| Crystal | Space group | Case | measured | Functional | Remark | Result |
|---|---|---|---|---|---|---|
| GeSe | - | sheet, at the lattice parameters of GeS | - | GGA-PBE | doubtful: it relaxed to a cell whose proportions differ from the given one's by over 8% | ionization energy 4.09 eV |
| SnHfSi2O8 | Pmmm | - | - | MACE-MPA-0 (machine-learned potential) | - | lowest ω_opt(Γ) (< 0 if imaginary) -247.9 1/cm |
| TiHfO4 | Pmma, orthorhombic | - | TiHfO4 (orthorhombic alpha-PbO2 type, disordered, Pbcn): formation enthalpy -2034 kJ/mol (powder, 298 K, oxide-melt solution calorimetry with tabulated oxide enthalpies) | DFT-LDA | doubtful: it includes the strain energy of another functional's geometry | ΔEf -3.33 eV atom⁻¹ |
| ThPd2Si2 | I4/mmm | - | - | LAK | - | DOS within ~0.2 eV of EF 0.419 states/eV per atom |